Compound	Space group	Method	Remark	Formation energy [eV/atom]	measured
orthorhombic Ni8Sn2Sb	Immm	N12	doubtful: it includes the strain energy of another functional's geometry	-0.30	-
orthorhombic ZrNi6Pt2	Immm	r²SCAN	-	-0.26	-
shandite-type Pd3Tl2S2	-	HSE	-	-0.48	-
CdHgSeTe	Pmc21	PET-OMat-S (machine-learned potential)	-	-0.35	-
monoclinic Pb2Ta2O7	C2/m	SevenNet-l3i5 (machine-learned potential)	-	-2.23	-
NbNi2Te2Se	P21/m	r2SCAN+rVV10	doubtful: it includes the strain energy of another functional's geometry	-0.47	-
tetragonal Ti3CoZn2	P4/mmm	GGA-PBEsol	-	-0.27	-
hexagonal Ru7Co	P-6m2	HSE	doubtful: it includes the strain energy of another functional's geometry	0.07	-
monoclinic Si2AsNO	P21	LDA	-	-1.23	-
tetragonal Y5PtSe4	I4/mmm	PET-OMat-S (machine-learned potential)	-	-1.66	-
tetragonal K4InBr5	I4/m	HSE	-	-1.69	-
TiPd3	I4/mmm	r²SCAN	-	-0.63	TiPd3 (P63/mmc): formation enthalpy = -260 kJ/mol
monoclinic Ba3Cu2Si4	C2/m	WC	doubtful: it includes the strain energy of another functional's geometry	-0.39	-
Ta4WC5	C2/m	r2SCAN-L	doubtful: it includes the strain energy of another functional's geometry	-0.50	-
orthorhombic LaAgZn2	Pnma	PET-OMAD-S (machine-learned potential)	-	-0.31	-
Ga2Mg5Bi	I4/mmm	AM05	doubtful: it includes the strain energy of another functional's geometry	-0.09	-
Fe5Ni3Ir3Ga	C2	GGA-PBEsol	-	-0.09	-
triclinic ordered ReS1.5Se0.5	P-1	rev-vdW-DF2	-	-0.61	-
tetragonal Sn2HgBi2	P4/mbm	optB86b-vdW	doubtful: it includes the strain energy of another functional's geometry	0.06	-
Re2SSe2Te	P-1	rVV10	-	-0.32	-
tetragonal Ti2W2Ru6CoNi5	I-42m	GGA-PBEsol	-	-0.22	-
Zn3Ga5	R-3m	GGA-PBEsol	-	0.05	-
Cr23C6	Fm-3m	PET-OMat-S (machine-learned potential)	-	-0.11	formation enthalpy = -87.2 kcal/mol (298 K)
monoclinic Cu2BiO3	P21/c	HSE	-	-0.68	-
LuSeO3F	P21/m	HSE	-	-2.45	-
monoclinic ordered Ag2Zn0.5Cd0.5AlTe4	C2	GGA-PBEsol	-	-0.21	-
monoclinic Nb4Pd7Pt5	Cm	PET-OMat-S (machine-learned potential)	-	-0.56	-
monoclinic Nb2Pt2Ag5Pd3	Cm	r²SCAN	-	-0.15	-
monoclinic CoPd2	C2/m	PET-OMat-S (machine-learned potential)	-	0.01	-
tetragonal Ni4In2Sn5Bi	P-42m	GGA-PBEsol	-	-0.17	-
CaPd4In2Sn	R-3m	r2SCAN+D3(BJ)-ATM	-	-0.63	-
triclinic InAl5P2Bi3As	P1	MACE-MPA-0 (machine-learned potential)	-	-0.14	-